First-principles data

At the DFT-PBE level, monoclinic BaCClNTe (P21/m) ((100) plane strained biaxially by +1.2%) shows a conduction-band effective mass of 1.70 m_e.

At the PBE+D2 level, orthorhombic AlAs4B3 (Imm2) (remark: doubtful) shows an average DOS within approximately ±0.2 eV of the Fermi level of 0.060 states/eV per atom.

According to PET-MAD-S 1.6 (machine-learned potential), a 2D form of titanium disulfide (lattice fixed to that of TiSe2) has a minimum optical phonon frequency ω_min at the Γ point (imaginary modes negative) of 64.83 cm^-1.

At the HSE06@PBE level, orthorhombic Al3AsGa3P5 (Pmm2) (-0.5% [100] uniaxial strain) shows a theoretical smallest valence-to-conduction band gap at the same k-point of 2.193 eV.

At the DFT-PBE level, trigonal Al2LaO6Sc (P-3m1) shows an a-axis lattice constant of 3.481 Å, a unit-cell parameter c of 11.54 Å, a ρ of 4.575 g/cm³ and an avg. NN distance rNN of 1.947 Å.

According to DFT-PBEsol, trigonal Hg2SSe (P3m1) has a compression modulus of 55 GPa.

According to AM05, SrCaRu2O6 (Amm2) (+1.6% uniaxial strain along [001], other dimensions held) has a theoretical band gap of 0.00 eV.

According to GFN1-xTB (tight binding), zinc-blende indium phosphide (F-43m) ((001) plane strained biaxially by -1%) has a volume per atom of 26.5 A^3/atom. Measurements on unstrained InP (F-43m) find a volume of 25.27 Å³/atom (diffraction).